Calculated properties

## tetragonal ZrSi5N8 (I-4), on the lattice of GeSi5N8
PBE0@PBE results
calculated band gap: 5.7 eV

## Y2In3BN6 (Cm)
HSE03 results
calculated band gap: 1.4 eV

## PbHgTe2 (P4/mmm), on the lattice of CdHgTe2
DFT-PBEsol results
avg. NN distance r_NN: 3.003 angstrom
average nearest-neighbor distance at the 6-coordinate Pb site: 3.004 angstrom

## L11 PtCu, at 12 GPa
DFT-PBEsol results
cell volume per atom: 13 Å^3/atom

## δ-gallium selenide (P63mc)
HSE06@PBE results
calculated direct band gap: 1.544 eV
experimental value: GaSe (P63mc): band gap 3.5 eV (film, 1 layer, 77 K, scanning tunnelling spectroscopy)

## monoclinic MoCrC2S2 (P2/m)
DFT-r2SCAN results
remark: doubtful: it includes the strain energy of another functional's geometry
formation energy per atom: 0.5 eV atom⁻¹

## rhombohedral Sb2FeGaO6 (R3), -4.5% biaxial strain in the (0001) plane
DFT-PBE results
unit-cell parameter a: 5.398 angstrom
cell parameter along the c axis: 14.66 angstrom
ρ: 6.264 g/cc
avg. NN distance r_NN: 1.946 angstrom
shortest O–X distance (X in the first shell): 1.906 angstrom
longest center-to-vertex distance in the O coordination polyhedron: 2.197 angstrom

## NaZnO4 (P2/m), -0.75% uniaxial strain along [010]
DFT-PBEsol results
cell volume per atom: 11 Å^3/atom

## SrCaPd4As4 (C2/m), on the lattice of SrCaNi4As4
DFT-PBEsol results
DOS within ~0.2 eV of E_F: 0.332 states/eV per atom

## orthorhombic ZrSi2O6 (C222)
SevenNet-l3i5 (machine-learned potential) results
cell volume per atom: 18 Å^3/atom

## hexagonal LiRuP (P-62m)
DFT-PBEsol results
remark: doubtful
cell parameter along the c axis: 3.245 angstrom

## rhombohedral In4NPSb2 (R3m), at 1 GPa
optB88-vdW results
DOS within ~0.2 eV of E_F: 0.175 states/eV per atom